1. hexagonal CdTi$_{4}$SiC$_{2}$ (P$\bar{6}$m2): PET-OMAD-S (machine-learned potential) wavenumber of the lowest-lying optical phonon at the Brillouin zone centre (negative if imaginary) 70.57 cm^-1
2. InAl4P4As (R3m): HSE12 theoretical minimum direct energy gap 3.127 eV
3. tetragonal ZrCo$_{2}$Si$_{2}$ (I4/mmm), under uniaxial strain of -2% in the [100] direction: HSE12s theoretical band-gap energy 0.00 eV
4. rhombohedral PbAs$_{2}$S$_{4}$ (R$\bar{3}$m): GAM directionally averaged hole effective mass (harmonic mean) 2.396 mₑ
5. orthorhombic NiZn$_{7}$Pt (Fmm2): PBEsol incompressibility 127 GPa
6. monoclinic SnZrS$_{2}$Se$_{2}$ (Cm), -1.5% biaxial strain parallel to (010): PBEsol energy difference ΔE with respect to the unstrained lattice 2.816 meV per atom, mean biaxial stress (tension positive) -1.081 GPa
7. tetragonal Pt$_{4}$Co (I4/mmm), ferromagnetic: LDA N(E) within ~0.4 eV of E$_{F}$ 1.356 states/eV per atom, near-E$_{F}$ spin polarization -12.36 %, largest on-site spin moment 1.825 μ_B
8. Sc6NiPt3Cu6 (P-6), at 1.5 GPa: r2SCAN change in cell volume -1.274 %
9. orthorhombic Al$_{2}$Fe$_{3}$ (Fdd2), -0.8% biaxial strain parallel to (010): PBEsol+DMFT maximum dynamically screened moment of a d shell in the paramagnetic state 1.250 μ_B, largest instantaneous d-electron local moment 2.065 μ_B, quasiparticle mass enhancement 2.790
10. Hf2Fe2Ir4CoNi3Ga4 (Fmm2): r2SCAN theoretical band-gap energy 0.00 eV
11. hexagonal HgSe (P6$_{3}$mc), fixed HgS cell: Stillinger-Weber (force field) incompressibility 72 GPa; vs lab value: HgSe (zinc blende, F-43m): bulk modulus 51.6 GPa (high-pressure elastic constant measurement)
12. tetragonal Au$_{6}$MnTi (P4/mmm): LAK net magnetic moment μ 0.79 Bohr magnetons per atom
13. β-Bi$_{2}$O$_{3}$, -0.5% biaxial strain parallel to (001): HSE06 theoretical minimum direct energy gap 2.629 eV; vs lab value: unstrained Bi2O3 (β, tetragonal, P-421c): band gap 2.58 eV
14. monoclinic Au$_{4}$V (C2/m), [010], [100] shear strain component = +2.4%: PBEsol+DMFT maximum dynamically screened moment of a d shell in the paramagnetic state 2.785 μ_B, largest instantaneous d-electron local moment 3.103 μ_B
15. trigonal Nb$_{2}$SrO$_{6}$ (P$\bar{3}$1m), under an applied pressure of 7.5 GPa: PBEsol electron effective mass m* 1.40 mₑ
16. Tl2LiAgBr2Cl2 (Pmm2): PBEsol wavenumber of the lowest-lying optical phonon at the Brillouin zone centre (negative if imaginary) -30.89 cm^-1, lowest photon energy hν with α ≥ 10 μm⁻¹ 3.043 eV, 589 nm reflectivity 17.75 %, index of refraction at 589 nm 2.456, 589 nm extinction coefficient 0.000, index of refraction at 193 nm 1.696
17. orthorhombic Cr$_{2}$Nb$_{2}$CN$_{2}$ (Imm2): SevenNet-0 (machine-learned potential) (remark: without LO-TO splitting) maximum zone-center phonon frequency (no LO-TO splitting) 562 cm^-1
18. orthorhombic SnAl$_{2}$GaLa$_{2}$ (Ama2): PBEsol cell volume per atom 24.8 Å^3/atom
19. trigonal ordered Mg$_{0.25}$Hg$_{0.75}$Se$_{0.75}$Te$_{0.25}$ (P3m1), +1.5% biaxial strain parallel to (11$\bar{2}$0): r2SCAN unit cell dimension a 4.443 angstrom, lattice parameter c 14.58 angstrom, density ρ 6.703 g/cm³, nearest-neighbor distance averaged over all atoms 2.678 angstrom, shortest Te–neighbor distance in the first coordination shell 2.797 angstrom, first-shell Te bond distance (max.) 2.858 angstrom
20. tetragonal ordered Hf$_{0.5}$Zr$_{0.5}$IrCoIn (P$\bar{4}$m2), -0.8% biaxial strain parallel to (001): LDA mean biaxial stress (tension positive) -0.469 GPa
21. HfMoCo2Si4 (Pmmm): r2SCAN density ρ 7.981 g/cm³, nearest-neighbor distance averaged over all atoms 2.541 angstrom, unit cell dimension a 3.961 angstrom, unit-cell parameter b 3.965 angstrom, lattice parameter c 6.686 angstrom, mean bond length between the Co site and its 14 nearest neighbours 2.761 angstrom
22. trigonal Sn$_{2}$AuNi$_{3}$ (P3m1): MACE-MPA-0 (machine-learned potential) isotropic aggregate V$_{S}$ 2.056 km s⁻¹, θ$_{D}$ from the mean sound velocity 266.9 K
23. rhombohedral Al$_{3}$NO$_{7}$ (R3m): PBEsol static relative permittivity 8.3
24. rhombohedral FeBiO$_{3}$, [1$\bar{1}$00], [11$\bar{2}$0] shear strain component = +3.6%: r²SCAN+rVV10 electron effective mass m* 4.09 mₑ